Simulation summary

* TiPd2Zn (Fm-3m), (110) surface: r2SCAN surface energy 1.6 J/m²
* BiSnSb$_{2}$ (R3m, No. 160): r²SCAN+rVV10 volume 31 Å³ per atom
* TaS$_{2}$Cl$_{2}$ (P$\bar{1}$, No. 2): r2SCAN bulk modulus 21 GPa
* Hg$_{2}$S$_{2}$HCl (P2$_{1}$/m, No. 11): HSE06+D3 net moment 0.0 μB per atom
* As$_{2}$O$_{5}$ (P2$_{1}$/c, No. 14): r2SCAN bulk modulus 104 GPa [experiment: As2O5 (P212121): bulk modulus = 78.1 GPa]
* ScCoO$_{3}$ (Pnma, No. 62): r2SCAN bulk modulus 239 GPa
* Be$_{2}$RaAs$_{2}$ (P$\bar{3}$m1, No. 164): HSE06 theoretical band gap 0.6 eV
* Be$_{4}$CuIr (F$\bar{4}$3m, No. 216): r2SCAN net moment 0.0 μB per atom
* Cd$_{8}$Ag$_{15}$KSi$_{8}$Se$_{24}$S$_{8}$ (P1, No. 1), nonmagnetic calculation: HSEsol theoretical band gap 1.4 eV
* ordered Mg$_{0.5}$Zn$_{0.5}$O (Pmmn, No. 59): r²SCAN+rVV10 net moment 0.0 μB per atom
* Ir$_{2}$BaP$_{2}$ (P3$_{2}$21, No. 154): r2SCAN net moment 0.0 μB per atom
* rutile-type ZrO$_{2}$: HSE06 theoretical least direct gap 5.23 eV, theoretical band gap with spin-orbit coupling 5.20 eV [experiment: ZrO2 (monoclinic, P21/c): smallest direct gap = 5.3 eV (electron energy loss spectroscopy); ZrO2 (phase not stated): band gap = 5.8 eV (indirect)]
* BeCd$_{3}$Te$_{4}$ (Pmn2$_{1}$, No. 31): r²SCAN+rVV10 net moment 0.0 μB per atom
* V$_{7}$Nb$_{7}$NiAsO$_{32}$ (P1, No. 1): r²SCAN+U shear modulus 105 GPa, Young's modulus 272 GPa
* TlAs (P4/nmm, No. 129): r²SCAN+rVV10 energy of formation 0.3 eV per atom
* ThTe$_{3}$ (P2$_{1}$/m, No. 11): vdW-DF-cx density 7.46 g/cm³, energy above competing phases 16 meV/atom [experiment: density = 7.44 g/cm³ (ZrSe3 type, monoclinic, X-ray density, X-ray diffraction)]
* Al$_{2}$Te$_{5}$ (C2/m, No. 12): r²SCAN+rVV10 net moment 0.0 μB per atom
* ScAsSe (P4/nmm): r2SCAN net moment 0.0 μB per atom
* Ti$_{8}$Hf$_{4}$K$_{3}$N$_{16}$ (R3m, No. 160): r2SCAN density 6.24 g/cm³, energy above competing phases 85 meV/atom, cohesive energy 6.17 eV/atom, states at Fermi level 0.30 per eV per atom
* (40$\bar{1}$) Y$_{2}$I$_{2}$Cl surface (C2/m, No. 12): r²SCAN+rVV10 (remark: perhaps lowered by a distortion) surface energy 0.2 J/m²
* (100) Ti$_{2}$N surface (Fd$\bar{3}$m, No. 227): r2SCAN surface energy 1.7 J/m²
* NiHg3 (Fmmm): r2SCAN energy of formation 0.0 eV per atom
* Cd$_{2}$Sr$_{4}$As$_{2}$Se$_{3}$ (P6$_{3}$/mmc, No. 194), neutral Se monovacancy: r²SCAN+rVV10 change of the net moment by a vacancy 0.00 μB
* Bi$_{11}$MnO$_{29}$S$_{6}$F (P1, No. 1): HSE06 theoretical least direct gap 3.49 eV
* (114) PtBaSb surface (I4$_{1}$md, No. 109): r2SCAN surface energy 0.7 J/m²
* Ba8Bi3AsSe2 (C2): DD-r²SCANH with spin-orbit coupling excess of the least direct gap over the band gap by DD-r2SCANH 0.00 eV
* Co$_{15}$Zn$_{8}$TlS$_{32}$ (R$\bar{3}$m, No. 166): HSE06 theoretical band gap 1.6 eV
* TaO$_{2}$I (Cmcm, No. 63): r2SCAN volume 20 Å³ per atom
* SnSc$_{2}$MgN$_{4}$ (I4/mmm, No. 139): r2SCAN volume 11 Å³ per atom
* Mo$_{2}$CrGaO$_{8}$ (Cm, No. 8): r²SCAN+U shear modulus 61 GPa, Young's modulus 164 GPa
* CuAs$_{11}$S$_{12}$Br$_{12}$ (P1, No. 1): HSE06+D3 theoretical band gap 0.9 eV
* Ta$_{3}$Bi$_{2}$Cs$_{3}$O$_{12}$ (R$\bar{3}$m, No. 166): r²SCAN+rVV10 net moment 0.0 μB per atom